[PBEsol] Y₂Ge₂O₇ (yttrium pyrogermanate) (C2/m): cell volume per atom = 14 A^3/atom; vs expt.: Y2Ge2O7 (P43212): volume 13.01 Å³/atom (295 K, diffraction)
[LDA] Mo₂VP₃ (R32): cell volume per atom = 14 A^3/atom
[rVV10] VS₂ (vanadium disulfide) (R3m): cell volume per atom = 18 A^3/atom
[PET-OMAD-S (machine-learned potential)] GaAl₃Mo₄Zr₄ (Amm2): cell volume per atom = 18 A^3/atom
[HISS] Mo₂Si₃C₅ (R3m): cell volume per atom = 11 A^3/atom
[PBEsol] In₂K₃I₅ (C2/m): cell volume per atom = 42 A^3/atom
[PET-MAD-S 1.6+D3(BJ) (machine-learned potential)] Al₄ScN₅ (I4̄m2), uniaxial [100] strain of -2.25%: cell volume per atom = 11 A^3/atom
[r2SCAN+rVV10] PbSH₂ (Cm) (remark: doubtful: it relaxed to a cell whose proportions differ from the given one's by over 8%): cell volume per atom = 22 A^3/atom